compound & symmetry & case & method & remark & result & expt. \\
\hline
CdHg₂SSeTe & #44 & - & Stillinger-Weber (force field) & - & volume 29 Å³/atom & - \\
full-Heusler SnRu$_2$Zr & - & point defect Al$_\text{Sn}$, 1 of 8 replaced & r²SCAN+SOC & - & density of states within about 0.4 eV of the Fermi level 0.267 states/eV per atom & - \\
WTiP$_2$ & P$\bar{3}$m1 & (10$\bar{1}$0) surface plane, film thickness 11.0 Å & r²SCAN+SOC & - & theoretical band gap 0.0 eV & - \\
Pt$_3$Se$_4$ & R$\bar{3}$m & neutral point defect C$_\text{i}$, calculated in a cell of 28 atoms & rVV10 & - & density of states within about 0.4 eV of the Fermi level 0.395 states/eV per atom & - \\
InNaFr$_2$F$_6$ & Fm$\bar{3}$m & - & DFT (PBEsol) & - & mean electron mass 0.45 m_e & - \\
ordered SrAg$_2$In$_{1.5}$Al$_{0.5}$ & P$\bar{4}$m2 & neutral point defect In$_\text{Ag}$ (site 1 of 3), calculated in a cell of 30 atoms & hybrid DFT (HSE06) & - & density of states within about 0.4 eV of the Fermi level 0.410 states/eV per atom & - \\
Al$_5$Ti$_2$ & C2/m & - & DFT (PBEsol) & - & volume 16 Å³/atom & - \\
Mn$_4$NbZr & P$\bar{3}$m1 & (10$\bar{1}$0) surface plane, film thickness 4.2 Å & r²SCAN+rVV10 & doubtful: it includes the strain energy of another functional's geometry & surface energy 2.2 J/m2 & - \\
ZrCoCu2 & Fmmm & - & EAM (force field) & doubtful: it relaxed to a cell whose proportions differ from the given one's by over 8% & shear modulus (Hill average) 24.84 GPa; Young's modulus (Hill average) 70.17 GPa; elastic constant C11 148.6 GPa; elastic constant C12 146.1 GPa; elastic constant C13 112.5 GPa; elastic constant C33 164.4 GPa & - \\
Rh$_8$Nb & I4/mmm & (001) surface plane, film thickness 7.6 Å & DFT (PBEsol) & - & surface energy 2.9 J/m2 & - \\
L12 Cu$_3$Au & Pm$\bar{3}$m & - & DFT (LDA) & - & energy of formation 0.0 eV/atom & formation enthalpy -29 kJ/mol (320 K) \\
lanthanum sesquioxide & R$\bar{3}$c & (0001) surface plane, film thickness 5.1 Å & hybrid DFT (HSE06) & - & mean distance to the nearest neighbour 2.229 Å; distance between the film's outermost nuclei 3.969 Å; shortest distance between two atoms 2.179 Å & - \\
TiSi6C7 & Imm2 & - & optB88-vdW & doubtful: it includes the strain energy of another functional's geometry & energy of formation -0.3 eV/atom & - \\
ZnAgAu$_6$Ba$_2$ & C2/m & - & hybrid DFT (HSE06) & doubtful: it includes the strain energy of another functional's geometry & energy of formation -0.4 eV/atom & - \\
tiemannite (mercury(II) selenide) & - & point defect Mn$_\text{Hg}$, 1 of 16 replaced & SCAN+rVV10 & - & net spin moment of the cell 4.928 μB; largest spin moment on one atom 4.349 μB & - \\
KHBr$_2$ & I4/mcm & (100) surface plane, film thickness 14.5 Å & HISS+SOC & - & electron affinity 1.8 eV & - \\